First-principles data

orthorhombic ScCo$_6$Ga$_6$ (Immm) by DFT-PBEsol => V/N 12.8 A^3/atom
triclinic SbBSeS$_3$ (P-1) by r2SCAN+rVV10 => V/N 24.0 A^3/atom
LaGa3O6 (C2/c) by DFT (r2SCAN) => V/N 12.3 A^3/atom
monoclinic NiFe$_3$O$_5$F (P2$_1$) by r2SCAN+U => V/N 10.3 A^3/atom
monoclinic SrCoO$_2$F (P2$_1$/m), NSP calculation by r2SCAN+U => V/N 13.3 A^3/atom
tetragonal HfTiWAu (P4/nmm) by DFT (r2SCAN) => V/N 17.4 A^3/atom
monoclinic SiAs$_2$Se$_5$ (P2$_1$/m) by r2SCAN+rVV10 => V/N 25.8 A^3/atom
triclinic BiCu$_4$O$_3$ (P-1), NSP calculation by r2SCAN+rVV10 => V/N 13.2 A^3/atom
triclinic K$_{13}$Cu$_{15}$Te$_{14}$ (P1) by HSE06+D3 => V/N 26.2 A^3/atom
monoclinic YRhSe$_3$ (C2/m), NSP calculation by r2SCAN+rVV10 => V/N 23.0 A^3/atom
Li2Sc3AsS4 (R-3m) by DFT (r2SCAN) => V/N 18.5 A^3/atom
tetragonal WFe$_2$P (I-42m) by DFT (r2SCAN) => V/N 12.7 A^3/atom
rhombohedral MoFe$_2$Ru$_3$ (R-3m) by DFT (r2SCAN) => V/N 13.5 A^3/atom
rhombohedral AlSi$_3$ (R3m) by DFT (r2SCAN) => V/N 21.4 A^3/atom
monoclinic SrAlC$_2$ (C2/m) by DFT (r2SCAN) => V/N 15.6 A^3/atom
NaCo9Si4 (I4/mcm) by DFT (r2SCAN) => V/N 12.0 A^3/atom
BaCaSi (P4/nmm) by r2SCAN+rVV10 => V/N 33.3 A^3/atom
Bi2MnSnS6 (Pc) by r2SCAN+rVV10 => V/N 22.3 A^3/atom
monoclinic Ga$_5$RuO$_4$ (C2/m) by DFT (r2SCAN) => V/N 11.9 A^3/atom
triclinic InAlNbSe$_5$ (P-1) by r2SCAN+rVV10 => V/N 24.3 A^3/atom
cubic Laves phase ScCo$_2$ by DFT (r2SCAN) => V/N 13.7 A^3/atom [experiment: volume = 13.63 Å³/atom (diffraction)]
IrAsP (P21/c) by DFT (r2SCAN) => V/N 16.4 A^3/atom
orthorhombic MnScTiO$_5$ (Cmc2$_1$) by r2SCAN+U => V/N 12.1 A^3/atom
cubic platinum(II) sulfate (Im-3m) by DFT (r2SCAN) => V/N 20.4 A^3/atom